Computed values

Crystal  Space group  Method  Result  lab value
delta-hafnium nitride  -  DFT (r2SCAN)  atomic volume 12 Å^3/atom  volume = 11.53 Å³/atom (diffraction)
Al2InGaTe4  I222  DFT (PBEsol)  Al–neighbour distance averaged over the 4 closest atoms 3.004 Å  -